Computed values

[r2SCAN+U+rVV10] Mg4NiO4(OH)2 (P-3m1): atomic volume = 8.7 Å³/atom
[r²SCAN] barium gold fluoride BaAuF7 (P-1): atomic volume = 14.6 Å³/atom
[r2SCAN+rVV10] Mg3GeSe4 (I4/mmm): atomic volume = 20.8 Å³/atom
[GGA-PBE] RhH (Fm-3m), no spin: atomic volume = 8.2 Å³/atom
[r²SCAN] RbPaF6 (P-31c): atomic volume = 22.0 Å³/atom [lab value: RbPaF6 (Cmme): volume 17.73 Å³/atom (diffraction)]
[r²SCAN] KSbO2 (C2/c): atomic volume = 18.8 Å³/atom
[HSEsol] Mg2PoTe (I-42d): atomic volume = 34.6 Å³/atom
[r²SCAN] rubidium barium chloride RbBaCl3 (R-3): atomic volume = 39.6 Å³/atom